Simulation summary

When orthorhombic FeSe2 (+2.4% strain along [010], no Poisson relaxation) is calculated with DFT-HSE06 (remark: doubtful: the k-points may have missed a band edge, or a crossing of bands), the calculated bandgap energy is 1.58 eV. In the lab, unstrained FeSe2 (Pnnm) shows a band gap of 0.9 eV.
When intermetallic TiIn2 [I4/mmm, #139] is calculated with WC (remark: doubtful), the near-Fermi-level density of states (DOS, window half-width ≈ 0.2 eV) is 0.531 states/eV per atom.
We ran DFT-r2SCAN on the lead hafnium oxide PbHfO3 [Imma, #74] and found that its volume is 13.8 Å^3/atom. As measured, PbHfO3 (Pbam) has a volume of 14.10 Å³/atom (100 K, diffraction).
When BiNbAs2Cl2 [P-6m2, #187] is calculated with rev-vdW-DF2 (remark: doubtful: it includes the strain energy of another functional's geometry), the heat of formation is -0.25 eV atom⁻¹.
We ran DFT (LDA) on rhombohedral V2O3 (sheared by +3% between the [0001] and [1-100] axes) and found that its largest local magnetic moment (spin contribution) is 0.974 μ_B. When unstrained V2O3 (R-3c) is measured, the ordered moment is 1.2 μB (for V).
When the scandium aluminum oxide Sc3AlO6 [Cm, #8] is calculated with DFT-PBE, the calculated bandgap energy is 3.74 eV.
When the sodium tin oxide Na2SnO3 [Cmcm, #63] is calculated with DFT-r2SCAN (remark: doubtful), the direction-averaged hole mass mh (harmonic mean) is 3.006 m₀.
We ran DFT-PBEsol on LiMgPt4 [P-6] (+2.4% biaxial strain in the (0001) plane) and found that its (0001) out-of-plane strain is -1.768 %.
When the hafnium tin oxide HfSn3O8 [I-42m, #121] (under an applied pressure of 5 GPa) is calculated with DFT-PBEsol, the direction-averaged hole mass mh (harmonic mean) is 1.889 m₀.
We ran DFT-PBE on Pd3Rh3SbBi5 [Cm, #8] (+2.4% strain applied along the [010] axis) and found that its maximum first-shell bond length around rhodium is 2.930 Å and its mean transverse normal strain is -0.880 %.
We ran DFT-PBEsol on K3NaSe2O6 [P-3, #147] and found that its calculated bandgap energy is 4.29 eV.
When TiSSe [P3m1, #156] is calculated with DFT (LDA), the heat of formation is -1.35 eV atom⁻¹.
When Sn2GeSiO8 [P2/m] (-1% biaxial strain in the (001) plane) is calculated with DFT-PBE, the calculated direct band gap is 1.659 eV.
When Lu4ScGaAl2O12 [R3] is calculated with r²SCAN+rVV10, the volume is 11.4 Å^3/atom.
We ran PBE+D3(BJ) on TaSe2 [C2/m] and found that its mass per unit volume is 8.939 g/cm^3, its nearest-neighbor distance averaged over all atoms is 2.557 Å, its a is 13.51 Å, its unit cell dimension b is 3.431 Å, its c-axis length is 8.642 Å and its cell angle beta (conventional cell) is 109.4 degrees. As measured, TaSe2 (2H, P63/mmc) has a density of 8.66 g/cm³.
When B6P [R-3m, #166] (+0.5% strain applied along the [0001] axis) is calculated with PET-OMAD-S+D3(BJ) (machine-learned potential), the volume is 8.5 Å^3/atom.
We ran DFT-r2SCAN on the lead hafnium zirconium oxide Pb2HfZrO6 [I4mm, #107] (-2% equibiaxial strain in (110)) and found that its me* is 0.31 m₀.
We ran DFT-r2SCAN on the lanthanum yttrium niobium oxide LaYNb2O8 [P2, #3] and found that its me* is 1.88 m₀.
When orthorhombic BaI2 (+3% equibiaxial strain in (001)) is calculated with MACE-MPA-0 (machine-learned potential), the volume is 45.9 Å^3/atom. As measured, unstrained BaI2 (Pnma) has a volume of 42.18 Å³/atom (diffraction).
When Mn2PCl [P4mm, #99] is calculated with rev-vdW-DF2, the a is 3.861 Å, the c-axis length is 5.134 Å, the mass per unit volume is 3.824 g/cm^3 and the nearest-neighbor distance averaged over all atoms is 2.354 Å.
When a sheet of platinum selenide PtSe2 (at the lattice parameters of HfSe2) is calculated with DFT-PBEsol, the lowest optical-branch frequency at the BZ center (negative for an imaginary mode) is 178.3 cm-1.
We ran DFT-PBE on intermetallic Li2PdCd [Fm-3m, #225] and found that its near-Fermi-level density of states (DOS, window half-width ≈ 0.2 eV) is 0.333 states/eV per atom and its mean Fermi speed is 8.783 10⁵ m/s.
We ran DFT-PBE on the titanium niobium carbide TiNbC2 [P4/mmm, #123] and found that its near-Fermi-level density of states (DOS, window half-width ≈ 0.4 eV) is 0.325 states/eV per atom.
We ran rSCAN on BaLa2FeO6 [R-3] (remark: doubtful: it includes the strain energy of another functional's geometry) and found that its heat of formation is -2.68 eV atom⁻¹.